formula; symmetry; system; functional; remark; result; measured
Cs2PoAt6 (111); No. 225; 20.7 Å thick layer; HSE06; -; valence band maximum below the vacuum level 5.93 eV; -
antiperovskite Sr3SnO; No. 221; substitutional Ca impurity at the Sr site (CaSr), 1/24 substitution; LDA; doubtful: it includes the strain energy of another functional's geometry; substitutional energy -0.13 eV; -
Mg3RhCu2In3; -; (10-10) slab, roughly 13 angstroms thick, using the ordered phase's crystallographic axes, outermost indium atoms replaced by gallium; PBEsol; -; "mean nearest-neighbour distance 2.627 Å; thickness d from the bottommost to the topmost atom 10.91 Å; separation between a replacement atom and the closest atom in the rest of the thin film 2.475 Å"; -
Sn3Ge7Si6; R3m; neutral Si vacancy (site 1 of 6), 48-atom cell, from the pure elements; LDA; doubtful: it includes the strain energy of another functional's geometry; defect formation energy 2.94 eV; -
W2Al; -; (11-20) slab, approximately 13 Å thick, {110} in cubic notation, with platinum replacing the outermost aluminum; HSE06; -; density of states N(E) averaged over approximately EF ± 0.2 eV 0.507 states/eV per atom; -
PdAu4Al; No. 38; substitutional Pt impurity at the Pd site (PtPd), 1/6 substitution; LDA; -; density of states N(E) averaged over approximately EF ± 0.4 eV 0.331 states/eV per atom; -
Zr5In3; No. 193; neutral missing In atom (VIn), in the indium-rich limit, using a cell of 32 atoms; r2SCAN; -; defect formation energy 3.00 eV; -
Ba6MgPbO2; No. 225; -; WC; -; cell volume per atom 32.7 Å3/atom; -
K2HgCl4; No. 12; -; HSE06; -; cell volume per atom 30.2 Å3/atom; K2HgCl4 (Pnma): volume = 30.60 Å³/atom (diffraction)
Zr3PtN; No. 63; neutral missing Zr atom (VZr) (15-fold site), 30-atom supercell, elemental reference states; PET-MAD-S 1.6 (machine-learned potential); -; defect formation energy 3.46 eV; -
SrNi4Sn2 (101); No. 140; 13.7 Å thick layer; r2SCAN; -; "mean nearest-neighbour distance 2.547 Å; vertical distance between the film's topmost and bottommost nuclei 12.75 Å; shortest interatomic distance d_min 2.299 Å"; -
Co6Al5Ge; No. 65; substitutional Cu impurity at the Co site (CuCo) (14-fold site), 8.33% Cu-doped; PBEsol; -; "density of states N(E) averaged over approximately EF ± 0.4 eV 0.548 states/eV per atom; near-EF spin polarization 11.26 %; total spin moment per cell 2.503 μB; maximum local spin moment 0.378 μB"; -
Fr2HgF2Cl2; No. 139; -; HSE06; -; calculated bandgap energy 3.72 eV; -
BaRh2SnAs; I4mm; Zn substituting for As, 1 in 5; PET-OMat-S (machine-learned potential); -; substitutional energy 1.27 eV; -
Cs2Mn3Te4; Ibam; -; HSE06; not the ground state; "calculated largest Eg near the Fermi energy 2.007 eV; calculated occupied-unoccupied gap 2.007 eV; maximum local spin moment 4.663 μB"; -
layered perovskite Sr2RuO4; -; -; r2SCAN; -; "cell parameter a 3.851 Å; c lattice constant 12.80 Å"; a = 3.87, c = 12.74 Å (K2NiF4 type)
Y3Pt2Ni; No. 123; -; r2SCAN; -; density of states N(E) averaged over approximately EF ± 0.4 eV 0.551 states/eV per atom; -
Nb7V; No. 139; substitutional Cr impurity at the vanadium site (Cr_V), 1/4 substitution; r2SCAN; -; density of states N(E) averaged over approximately EF ± 0.4 eV 1.384 states/eV per atom; -
Ba2YAuO6; Fm-3m; Se substituting for O, 1 in 24; HSE06; -; "calculated largest Eg near the Fermi energy 2.095 eV; calculated occupied-unoccupied gap 2.095 eV"; -
Hf2Se3 (010); No. 11; 7.3 Å thick layer; PBEsol; -; WF 4.58 eV; -
Nb2WMoSi8; No. 35; neutral missing Nb atom (VNb) (site 1 of 2), calculated in a cell of 36 atoms; PBEsol; -; density of states N(E) averaged over approximately EF ± 0.4 eV 0.319 states/eV per atom; -
ZnCdAs2O7; P1; -; MACE-MPA-0 (machine-learned potential); doubtful: the cell and its end members may not have kept one structure; Zn2As2O7–Cd2As2O7 mixing energy (P-1 endmembers as reference) 0.003 meV per atom; -
HfNb2Si2 (100); No. 127; 10.2 Å thick layer; r2SCAN; -; "mean nearest-neighbour distance 2.557 Å; vertical distance between the film's topmost and bottommost nuclei 8.770 Å; shortest interatomic distance d_min 2.424 Å"; -
Ba2Sr2P2O; I4/mmm; (100) surface, 9.6 Å film; r2SCAN; -; calculated direct gap Eg,dir 0.939 eV; -